At the PBEsol+SOC level, ordered Sn0.5Ge0.25Si0.25 (C2, no. 5) (remark: doubtful: it includes the strain energy of another functional's geometry) shows a formation energy per atom of 0.07 eV per atom. According to mBEEF, Y3CuZrS7 (P63mc, no. 186) (remark: doubtful: it includes the strain energy of another functional's geometry) has a formation energy per atom of -1.88 eV per atom. At the LAK level, HfV2In4 (I4/mmm, no. 139) (remark: doubtful: it includes the strain energy of another functional's geometry) shows a formation energy per atom of 0.15 eV per atom. According to HSE06+D3(BJ), As2Sb2S3Te3 (R-3m, no. 166) has a formation energy per atom of -0.04 eV per atom. According to BEEF-vdW, 1T-MoTe2 has a formation energy per atom of -0.07 eV per atom. As measured, MoTe2 (P21/m) has a formation enthalpy of -84 kJ/mol (powder, 298.15 K, quoted from O'Hare and Hope). According to optB88-vdW, In2GaAl2P5 (I-4m2, no. 119) (remark: doubtful: it includes the strain energy of another functional's geometry) has a formation energy per atom of -0.44 eV per atom. According to LDA, Sr2LaBiO6 (R-3, no. 148) (remark: doubtful: it includes the strain energy of another functional's geometry) has a formation energy per atom of -2.69 eV per atom. At the PET-OMat-S (machine-learned potential) level, Y2ZnPt3 (R-3m, no. 166) shows a formation energy per atom of -1.03 eV per atom. According to BLYP, Mg4PtCu (I422, no. 97) has a formation energy per atom of -0.53 eV per atom. According to PET-OMat-S (machine-learned potential), Pt2CoNiCu2Al4 (Cm, no. 8) has a formation energy per atom of -0.48 eV per atom. According to MACE-MPA-0 (machine-learned potential), BaCaScNbO6 (F-43m, no. 216) has a formation energy per atom of -3.16 eV per atom. According to optB88-vdW, K2InBiI6 (R-3, no. 148) (remark: doubtful: it includes the strain energy of another functional's geometry) has a formation energy per atom of -1.19 eV per atom.